## YAlO3 [Pnma], +2.4% uniaxial strain along [100]
GGA-PBEsol results
min. optical phonon freq. at Γ (imag. as negative): 129.4 cm-1
mean electronic dielectric constant ε∞: 4.144
long-wavelength index of refraction (isotropic average): 2.036
expt.: unstrained YAlO3 (orthorhombic distorted perovskite (Pbnm), Pnma): electronic permittivity = 3.625 (single crystal, along b, 300 K, spectroscopic ellipsometry); unstrained YAlO3 (orthorhombic, Pnma): refractive index = 1.938 (single crystal, at 589 nm, birefringent)